Calculated properties

ScTaRuIn in #99 by r2SCAN → density 9.799 g/cm^3, mean distance to the closest neighbouring atom 2.801 Å, cell length a 3.077 Å, lattice constant c 7.906 Å, mean Ta-site bond distance (CN = 13) 2.973 Å
C₁₄H₂₂CuN₄ in #2, under 1 GPa by HSE06+D3(BJ) (remark: doubtful: the cell isn't fully relaxed) → hole eff. mass (directional harmonic avg.) 7.836 m0, highest spin magnetic moment among all atomic sites 0.687 μ_B
H₄MnBi₃NS₆ in #146 by PBEsol → V/N 18.5 Å³ per atom
Ba₂SrCl₆ in #189 by vdW-DF3-opt2 → stiffness matrix element C13 27.92 GPa, stiffness matrix element C33 58.29 GPa, stiffness matrix element C44 21.94 GPa, Voigt-Reuss-Hill Poisson ratio ν_VRH 0.298, polycrystalline P-wave velocity 4.112 km s⁻¹, transverse elastic wave velocity in the polycrystal 2.205 km s⁻¹
Co₂Se₃ in #11, +1% [001] uniaxial strain by PBEsol → V/N 16.3 Å³ per atom
triclinic CuWO₄ by PBEsol → V/N 11.0 Å³ per atom; vs experiment: volume = 11.10 Å³/atom (diffraction)
In₂Al₄P₃Sb₃ in #115 by HSE06 → calculated electronic band gap 1.06 eV
W₃SnSe₈ in #187 by HSE06+D3(BJ) → near-Fermi-level density of states (DOS, window half-width ≈ 0.4 eV) 0.125 states/eV per atom
DyMoO₄ in #141 by PBEsol → V/N 14.4 Å³ per atom
YAl₂CNO in #166, with the lattice vectors of ScAl₂CNO by HSE06 → calculated electronic band gap 0.78 eV
Mn₄Fe₂GaSn in #47 by r²SCAN-L → net magnetization 1.57 Bohr magnetons per atom
AgCdPS4 in I-4, on the lattice of NaCdPS4 by LDA → hole eff. mass (directional harmonic avg.) 0.986 m0
RbK2P in Fm-3m by r2SCAN → cell length a 7.987 Å, density 2.538 g/cm^3, mean distance to the closest neighbouring atom 3.458 Å
CsAg₂PS₄ in #121 by PBEsol (remark: without LO-TO splitting) → ω_max(Γ) 509 1/cm
CuGaBr₄ in #82 by PBEsol → conduction-band effective mass 0.39 m0
C₄H₁₀N₂O₄ in #19, under 2 GPa by LDA → V/N 6.9 Å³ per atom; vs experiment: C4H10N2O4 (P212121) at ambient pressure: volume = 8.11 Å³/atom (diffraction)
HfNbS2Te2 in P3m1 by MS-PBEl (remark: doubtful: it includes the strain energy of another functional's geometry) → E_f -0.90 eV per atom
ZrPdSi in #62, under 4 GPa by PBEsol+DMFT → maximum long-time d-shell magnetic moment in the paramagnetic phase 0.000 μ_B, largest instantaneous d-shell magnetic moment 0.798 μ_B, quasiparticle mass renormalization 1.008
Mg₂Zn₂S₃Te in #47 by TM → near-Fermi-level density of states (DOS, window half-width ≈ 0.2 eV) 0.093 states/eV per atom
MgIn₂Se₄ in #111 by HSE06 → calculated smallest valence-to-conduction band gap at the same k-point 2.057 eV
OsFeNi4 in Pmmm by PBEsol → E_f 0.03 eV per atom
A15 V3Au in Pm-3n, +1% uniaxial strain along [001] by LDA → near-Fermi-level density of states (DOS, window half-width ≈ 0.2 eV) 1.763 states/eV per atom, strain energy 1.332 meV/atom, uniaxial tensile stress (negative in compression) 3.108 GPa
Y₄SnPTe₂ in #74, C2/m ordering, 46% unlike pairs by r2SCAN → V/N 28.1 Å³ per atom
NdAlSi₂ in #164 by HSE06 → near-Fermi-level density of states (DOS, window half-width ≈ 0.2 eV) 0.289 states/eV per atom, spin polarisation near the Fermi level 4.92 %, highest spin magnetic moment among all atomic sites 3.031 μ_B
CaAu2SiS4 in I222 by TASK → conduction-band effective mass 0.35 m0
SrCaY₂O₈ in #8 by MACE-MPA-0 (machine-learned potential) → lowest zone-centre optic mode frequency (negative when imaginary) 94.63 1/cm
CdBi2S4 in R-3m by rSCAN → calculated smallest valence-to-conduction band gap at the same k-point 1.347 eV
CsCrSe₂ in #166 by r2SCAN (remark: without LO-TO splitting) → ω_max(Γ) 260 1/cm
KLiNb₂Se₆ in #146 by AK13 → calculated electronic band gap 0.95 eV
TaNi₇ in #225, with the lattice vectors of CrNi₇ by r2SCAN → near-Fermi-level density of states (DOS, window half-width ≈ 0.2 eV) 0.841 states/eV per atom, spin polarisation near the Fermi level -68.74 %, highest spin magnetic moment among all atomic sites 0.928 μ_B
Zr₃NbGa₂C₂ in #164, P3̄m1 ordering, 0% unlike pairs by PBEsol → V/N 16.0 Å³ per atom
PdCuSn₄ in #123 by HSE06 → calculated electronic band gap 0.00 eV